With DFT-PBEsol, we obtain for trigonal AsHf$_4$PSb$_2$ [P$\bar{3}$m1, #164] a C33 of 202.8 GPa, a C44 of 123.1 GPa, a Voigt-Reuss-Hill Poisson ratio ν$_{VRH}$ of 0.271, a polycrystalline P-wave velocity of 4.516 km/s, a polycrystalline transverse sound velocity of 2.533 km/s and an elastic Debye temperature θ$_D$ of 306.4 K. Calculations on tetragonal HfPd$_2$Zr$_3$ [P4mm, #99] with DFT-HSE06 yield a C33 of 158.7 GPa, a C44 of 65.52 GPa, a Voigt-Reuss-Hill Poisson ratio ν$_{VRH}$ of 0.313, a polycrystalline P-wave velocity of 4.730 km/s, a polycrystalline transverse sound velocity of 2.467 km/s and an elastic Debye temperature θ$_D$ of 303.4 K. With DFT-r2SCAN, we obtain for tI32-BaGe$_3$ a C33 of 110.7 GPa, a C44 of 34.48 GPa, a Voigt-Reuss-Hill Poisson ratio ν$_{VRH}$ of 0.227, a polycrystalline P-wave velocity of 3.947 km/s, a polycrystalline transverse sound velocity of 2.346 km/s and an elastic Debye temperature θ$_D$ of 266.2 K. When it is measured, the Debye temperature is 266 K (polycrystal, calorimetric, normal-state heat capacity). Calculations on hexagonal Al$_3$Hf$_2$Ir [P6$_3$/mmc, #194] with DFT-PBEsol yield a C33 of 293.1 GPa, a C44 of 108.2 GPa, a Voigt-Reuss-Hill Poisson ratio ν$_{VRH}$ of 0.259, a polycrystalline P-wave velocity of 5.194 km/s, a polycrystalline transverse sound velocity of 2.964 km/s and an elastic Debye temperature θ$_D$ of 385.6 K. With DFT-PBEsol, we obtain for trigonal C$_2$Sb$_2$Ti$_3$V [P3m1, #156] a C33 of 266.5 GPa, a C44 of 106.2 GPa, a Voigt-Reuss-Hill Poisson ratio ν$_{VRH}$ of 0.282, a polycrystalline P-wave velocity of 6.245 km/s, a polycrystalline transverse sound velocity of 3.443 km/s and an elastic Debye temperature θ$_D$ of 472.0 K. With DFT-HSE06, we obtain for tetragonal Al$_2$MoW$_5$ [P$\bar{4}$m2, #115] a C33 of 527.1 GPa, a C44 of 131.9 GPa, a Voigt-Reuss-Hill Poisson ratio ν$_{VRH}$ of 0.258, a polycrystalline P-wave velocity of 5.727 km/s, a polycrystalline transverse sound velocity of 3.271 km/s and an elastic Debye temperature θ$_D$ of 436.9 K. With DFT-HSE06, we obtain for rhombohedral N$_8$Sc$_5$Ti$_3$ [R$\bar{3}$m, #166] a C33 of 521.5 GPa, a C44 of 195.6 GPa and a Voigt-Reuss-Hill Poisson ratio ν$_{VRH}$ of 0.189. With DFT-PBEsol, we obtain for tetragonal CrTa$_3$W$_4$ [P4/mmm, #123] a C33 of 445.6 GPa, a C44 of 92.25 GPa, a Voigt-Reuss-Hill Poisson ratio ν$_{VRH}$ of 0.328, a polycrystalline P-wave velocity of 4.849 km/s, a polycrystalline transverse sound velocity of 2.452 km/s and an elastic Debye temperature θ$_D$ of 326.2 K. Calculations on rhombohedral H$_3$LiMg [R$\bar{3}$, #148] with DFT-PBEsol yield a C33 of 68.08 GPa, a C44 of 25.82 GPa, a Voigt-Reuss-Hill Poisson ratio ν$_{VRH}$ of 0.199, a polycrystalline P-wave velocity of 7.934 km/s, a polycrystalline transverse sound velocity of 4.862 km/s and an elastic Debye temperature θ$_D$ of 757.8 K. With DFT-PBEsol, we obtain for tetragonal Ba$_2$S$_2$Se$_2$Ta [I4/mmm, #139] a C33 of 109.0 GPa, a C44 of 18.45 GPa, a Voigt-Reuss-Hill Poisson ratio ν$_{VRH}$ of 0.290, a polycrystalline P-wave velocity of 4.218 km/s, a polycrystalline transverse sound velocity of 2.293 km/s and an elastic Debye temperature θ$_D$ of 256.3 K. With DFT-PBEsol, we obtain for tetragonal Al$_3$CuNi$_2$ [P4/mmm, #123] a C33 of 203.0 GPa, a C44 of 120.5 GPa and a Voigt-Reuss-Hill Poisson ratio ν$_{VRH}$ of 0.306. Calculations on tetragonal Cu$_2$HfSi$_2$ [I4/mmm, #139] with DFT-PBEsol yield a C33 of 255.8 GPa, a C44 of 71.91 GPa, a Voigt-Reuss-Hill Poisson ratio ν$_{VRH}$ of 0.313, a polycrystalline P-wave velocity of 5.410 km/s, a polycrystalline transverse sound velocity of 2.824 km/s and an elastic Debye temperature θ$_D$ of 391.5 K. With optB88-vdW, we obtain for tetragonal Li$_2$MgS$_4$Si [I$\bar{4}$2m, #121] a C33 of 51.52 GPa, a C44 of 23.31 GPa, a Voigt-Reuss-Hill Poisson ratio ν$_{VRH}$ of 0.309, a polycrystalline P-wave velocity of 5.926 km/s, a polycrystalline transverse sound velocity of 3.117 km/s and an elastic Debye temperature θ$_D$ of 380.0 K. Calculations on tetragonal As$_3$Ba$_2$La$_4$N$_2$ [I4/mmm, #139] with DFT-PBEsol yield a C33 of 92.07 GPa, a C44 of 18.79 GPa, a Voigt-Reuss-Hill Poisson ratio ν$_{VRH}$ of 0.292, a polycrystalline P-wave velocity of 3.999 km/s, a polycrystalline transverse sound velocity of 2.167 km/s and an elastic Debye temperature θ$_D$ of 239.1 K. Calculations on Au3AgSn3 [R-3] with DFT-PBEsol yield a C33 of 103.4 GPa, a C44 of 8.45 GPa, a Voigt-Reuss-Hill Poisson ratio ν$_{VRH}$ of 0.424, a polycrystalline P-wave velocity of 2.725 km/s, a polycrystalline transverse sound velocity of 0.992 km/s and an elastic Debye temperature θ$_D$ of 118.1 K. Calculations on rhombohedral Cl$_2$FrK [R$\bar{3}$m, #166] with DFT-PBEsol yield a C33 of 24.10 GPa, a C44 of 12.30 GPa, a Voigt-Reuss-Hill Poisson ratio ν$_{VRH}$ of 0.291, a polycrystalline P-wave velocity of 2.623 km/s, a polycrystalline transverse sound velocity of 1.424 km/s and an elastic Debye temperature θ$_D$ of 142.5 K. With DFT-PBEsol, we obtain for trigonal AsHfSbZr [P$\bar{3}$m1, #164] a C33 of 187.1 GPa, a C44 of 116.5 GPa, a Voigt-Reuss-Hill Poisson ratio ν$_{VRH}$ of 0.277, a polycrystalline P-wave velocity of 4.740 km/s, a polycrystalline transverse sound velocity of 2.631 km/s and an elastic Debye temperature θ$_D$ of 314.3 K. With DFT-PBEsol, we obtain for tetragonal Cs$_4$HITe [I4mm, #107] a C33 of 20.23 GPa, a C44 of 4.15 GPa, a Voigt-Reuss-Hill Poisson ratio ν$_{VRH}$ of 0.297, a polycrystalline P-wave velocity of 2.073 km/s, a polycrystalline transverse sound velocity of 1.113 km/s and an elastic Debye temperature θ$_D$ of 103.9 K. With DFT-r2SCAN, we obtain for tetragonal PdPtSi [P4/nmm, #129] a C33 of 356.7 GPa, a C44 of 38.23 GPa, a Voigt-Reuss-Hill Poisson ratio ν$_{VRH}$ of 0.357, a polycrystalline P-wave velocity of 4.681 km/s, a polycrystalline transverse sound velocity of 2.207 km/s and an elastic Debye temperature θ$_D$ of 299.5 K. With DFT-r2SCAN, we obtain for tetragonal Cl$_5$Cs$_2$HfI [I4mm, #107] a C33 of 15.23 GPa, a C44 of 7.65 GPa, a Voigt-Reuss-Hill Poisson ratio ν$_{VRH}$ of 0.264, a polycrystalline P-wave velocity of 2.213 km/s, a polycrystalline transverse sound velocity of 1.252 km/s and an elastic Debye temperature θ$_D$ of 127.0 K. With DFT-PBEsol, we obtain for hexagonal BiCaCu [P6$_3$mc, #186] a C33 of 61.34 GPa, a C44 of 43.43 GPa, a Voigt-Reuss-Hill Poisson ratio ν$_{VRH}$ of 0.235, a polycrystalline P-wave velocity of 3.650 km/s, a polycrystalline transverse sound velocity of 2.147 km/s and an elastic Debye temperature θ$_D$ of 249.3 K. Calculations on tetragonal HfN$_5$Ti$_3$Zr [I4mm, #107] with DFT-PBEsol yield a C33 of 578.2 GPa, a C44 of 143.0 GPa and a Voigt-Reuss-Hill Poisson ratio ν$_{VRH}$ of 0.234. With WC, we obtain for CuAu-type copper indium sulfide a C33 of 96.42 GPa, a C44 of 34.95 GPa and a Voigt-Reuss-Hill Poisson ratio ν$_{VRH}$ of 0.349. With rVV10, we obtain for Pt3TeSe5 [R3] a C33 of 42.24 GPa, a C44 of 25.27 GPa and a Voigt-Reuss-Hill Poisson ratio ν$_{VRH}$ of 0.266.